First-principles data

vdW-DF-cx predicts that ottemannite Sn2S3 has an enthalpy of formation of -0.48 eV per atom. Measurements on it find a formation enthalpy of -263.59 kJ/mol (298 K).
vdW-DF2 gives B2 ZrCo (#221) an enthalpy of formation of -0.37 eV per atom. When ZrCo (Pm-3m) is measured, the formation enthalpy is -71.6 kJ/mol (298 K, direct synthesis calorimetry).
r²SCAN+D4 predicts that spinel Na2MoO4 has an enthalpy of formation of -2.26 eV per atom. Experiment gives Na2MoO4 (Fd-3m) a formation enthalpy of -364 kcal/mol (298 K).
PBE0 predicts that FeGe(OH)6 (#1) has an enthalpy of formation of -1.29 eV per atom.